Computed values

According to r²SCAN, the Ti-Ga compound Ti₄Ga₃ [P6/mmm] (remark: without LO-TO splitting) has a highest phonon wavenumber at q = 0 (without LO–TO splitting) of 333 1/cm.

According to HSE, the palladium germanide Pd₅Ge [R32] (on the lattice of Pd5Sn) (remark: without LO-TO splitting) has a highest phonon wavenumber at q = 0 (without LO–TO splitting) of 196 1/cm.

According to GGA-PBEsol, Hf1 Mg1 O5 Si1 [Cc] (remark: without LO-TO splitting) has a highest phonon wavenumber at q = 0 (without LO–TO splitting) of 974 1/cm.

Measurements on unstrained BN (hexagonal, AA' stacking, P63/mmc) find a highest zone-centre phonon of 1366 cm⁻¹ (Raman spectroscopy). At the GFN1-xTB (tight binding) level, hexagonal boron nitride (+1% uniaxial strain along [11-20], other dimensions held) (remark: without LO-TO splitting) shows a highest phonon wavenumber at q = 0 (without LO–TO splitting) of 1232 1/cm.

At the PET-OMat-S (machine-learned potential) level, the V-W compound V₃W₂ [I4/mmm] (remark: without LO-TO splitting) shows a highest phonon wavenumber at q = 0 (without LO–TO splitting) of 288 1/cm.

According to GGA-PBEsol, barium fluorotitanate [R3̄m] (-1.2% uniaxial strain along [11-20]) (remark: without LO-TO splitting) has a highest phonon wavenumber at q = 0 (without LO–TO splitting) of 608 1/cm.

At the GGA-PBEsol level, the scandium tungsten nitride ScWN₃ [Pmc2₁] (remark: without LO-TO splitting) shows a highest phonon wavenumber at q = 0 (without LO–TO splitting) of 914 1/cm.

According to PET-OMat-S+D3(BJ) (machine-learned potential), K1 Rb1 S4 Sb2 [C2] (+0.8% biaxial strain in the (001) plane) (remark: without LO-TO splitting) has a highest phonon wavenumber at q = 0 (without LO–TO splitting) of 327 1/cm.